First-principles data

Ge₄SSeTe₂ (R3m), -1.5% (0001) biaxial strain, out-of-plane dimension fixed; revTPSS (remark: doubtful: the gap is so narrow that the bands may be crossed or inverted); calculated lowest direct band-gap energy E_dir: 0.633 eV
Ga3AlPAs3 (Amm2), +1.5% biaxial strain in the (001) plane, other dimensions held; PBEsol+D3(BJ); calculated lowest direct band-gap energy E_dir: 0.798 eV
potassium thallium sulfide KTlS₅ (Cm); HSE06 hybrid DFT; calculated lowest direct band-gap energy E_dir: 2.651 eV
potassium platinum selenide K₂PtSe₂ (Cmc2₁), cell parameters taken from K₂PtS₂; TM; calculated lowest direct band-gap energy E_dir: 1.635 eV
PbGe₂S₆ (Fdd2); evGW@r2SCAN (remark: doubtful: the result may owe much to the strain of another method's geometry); calculated lowest direct band-gap energy E_dir: 1.508 eV
lanthanum gold selenide LaAuSe₂ (C2/m), cell parameters taken from LaAuS₂; v2-sregTM; calculated lowest direct band-gap energy E_dir: 1.334 eV
sodium gallium indium fluoride NaGaIn₂F₆ (R3̄m); HSE06 hybrid DFT; calculated lowest direct band-gap energy E_dir: 4.186 eV; hole eff. mass (directional harmonic avg.): 1.816 m_e
rock-salt strontium monoxide (Fm3̄m), uniaxial strain ∥ [111]: -1.6%; M05; calculated lowest direct band-gap energy E_dir: 6.137 eV; vs observed: SrO (Fm-3m): smallest direct gap = 5.79 eV (at X, at an unstated temperature, by optical measurements, on a single crystal)
tungsten(IV) selenide (WSe₂) (R3m), cell parameters taken from WS₂; HSE06 hybrid DFT; calculated lowest direct band-gap energy E_dir: 2.204 eV; vs observed: WSe2 (P63/mmc): smallest direct gap = 1.69 eV (as the energy of the A exciton, extrapolated to 0 K, by reflectance contrast spectroscopy, on a flake 20 nm thick)
Al2NP (R3m), on the lattice of Ga2NP; HSE06 hybrid DFT; calculated lowest direct band-gap energy E_dir: 0.426 eV
ScZnPO (P4/nmm); HSE06 hybrid DFT; calculated lowest direct band-gap energy E_dir: 1.984 eV
In₆NP₄As (R3), +1% equibiaxial strain in (0001); HSE06 hybrid DFT; calculated lowest direct band-gap energy E_dir: 0.455 eV
zirconium orthogermanate (ZrGeO₄) (Cmmm); DD-PBE0; calculated lowest direct band-gap energy E_dir: 3.336 eV
InAl₃P₂As₂ (R3m), +2% equibiaxial strain in (0001); HSE06 hybrid DFT; calculated lowest direct band-gap energy E_dir: 2.264 eV; strain energy per atom: 9.418 meV per atom; average of the two in-plane principal stresses (tension taken as positive): 3.194 GPa
carbon dioxide (CO₂) (Pna2₁); HSE06 hybrid DFT; calculated lowest direct band-gap energy E_dir: 10.45 eV
rock-salt CaTe (Fm-3m), -3.6% biaxial strain in the (001) plane; DFT (PBEsol); calculated lowest direct band-gap energy E_dir: 2.247 eV
ordered Mg₀.₅Cd₀.₅S (I4₁/amd); DFT-LDA; calculated lowest direct band-gap energy E_dir: 1.427 eV
beryllium zinc telluride BeZn₃Te₄ (P4̄3m), -0.75% equibiaxial strain in (111); HSE06 hybrid DFT; calculated lowest direct band-gap energy E_dir: 2.759 eV
AlB2N3 (Imm2), at 5 GPa; DD-r2SCANH; calculated lowest direct band-gap energy E_dir: 5.562 eV
KPH₂ (Imm2); evGW0@r2SCAN; calculated lowest direct band-gap energy E_dir: 4.502 eV
barium lithium silver phosphide Ba₄Li₃AgP₄ (Imm2); HSE06 hybrid DFT; calculated lowest direct band-gap energy E_dir: 1.562 eV
InAlSb2 (P-4m2), +2% biaxial strain in the (001) plane; PBEsol+D3; calculated lowest direct band-gap energy E_dir: 0.353 eV
PbGeO₄ (P4̄2₁m), cell parameters taken from SnGeO₄; WC (remark: doubtful: the gap is so narrow that the bands may be crossed or inverted); calculated lowest direct band-gap energy E_dir: 0.065 eV
HfPbO4 (I-4m2), on the lattice of HfSnO4; DFT (PBEsol); calculated lowest direct band-gap energy E_dir: 2.328 eV
TlAgCd₂F₄Cl₂ (I4mm), at p = 1 GPa; mTASK; calculated lowest direct band-gap energy E_dir: 4.526 eV
Cs2PdSe2 (Immm); DD-r2SCANH; calculated lowest direct band-gap energy E_dir: 2.548 eV
ordered Hg₀.₂Zn₀.₈S (I4̄), +1.6% (001) biaxial strain, out-of-plane dimension fixed; r2SCAN0; calculated lowest direct band-gap energy E_dir: 3.361 eV
dolomite-type SrMgC₂O₆, +2% equibiaxial strain in (0001); HISS+SOC; calculated lowest direct band-gap energy E_dir: 8.252 eV
ordered AlP₀.₈As₀.₂ (R3m), cell parameters taken from Ga₅P₄As; HSE06 hybrid DFT; calculated lowest direct band-gap energy E_dir: 3.122 eV
Al₅P₂As₂Sb (I4̄m2); rSCAN; calculated lowest direct band-gap energy E_dir: 1.285 eV
monoclinic indium(II) selenide, [010], [100] shear strain component = +1.12%; r2SCAN50; calculated lowest direct band-gap energy E_dir: 4.101 eV; vs observed: unstrained InSe (hexagonal layered): smallest direct gap = 1.4 eV
Ca3Mg2Cu2As4 (P-3m1); HSE06 hybrid DFT; calculated lowest direct band-gap energy E_dir: 1.413 eV; hole eff. mass (directional harmonic avg.): 0.172 m_e